With r²SCAN, we obtain for MoNa2Se4 (P-62m, hexagonal) a calculated minimum vertical band gap of 0.249 eV.
Calculations on Mo2S2SeTe (P3m1) with GGA-PBE (remark: doubtful: it includes the strain energy of another functional's geometry) yield a formation energy from the elements of -0.62 eV/atom.
With HSE, we obtain for tetragonal BaTiO3 (P4mm) a calculated VBM–CBM gap of 3.29 eV. In experiments on it, the band gap is 3.2 eV.
Calculations on HfSrO2 (R3m, rhombohedral) with r²SCAN (remark: doubtful) yield a hole conductivity effective mass (directional harmonic mean) of 1.592 m0.
Calculations on Ga2S2Te (I41md, tetragonal) (+2.4% equibiaxial strain in (001)) with LDA (remark: doubtful) yield a hole conductivity effective mass (directional harmonic mean) of 1.825 m0.
Calculations on CaCu5-type lanthanum pentanickel (+0.5% equibiaxial strain in (0001)) with GGA-PBEsol yield an atomic volume of 13.7 Å³ per atom. In experiments on unstrained LaNi5 (P6/mmm), the volume is 14.46 Å³/atom (diffraction).
Calculations on ScAlN2 (P4/mmm) (-0.8% biaxial strain in the (110) plane) with MACE-MPA-0 (machine-learned potential) yield an atomic volume of 10.1 Å³ per atom.
Calculations on SnSi7C8 (Cm) (-1.5% uniaxial strain along [001]) with GFN1-xTB (tight binding) yield a calculated VBM–CBM gap of 2.34 eV.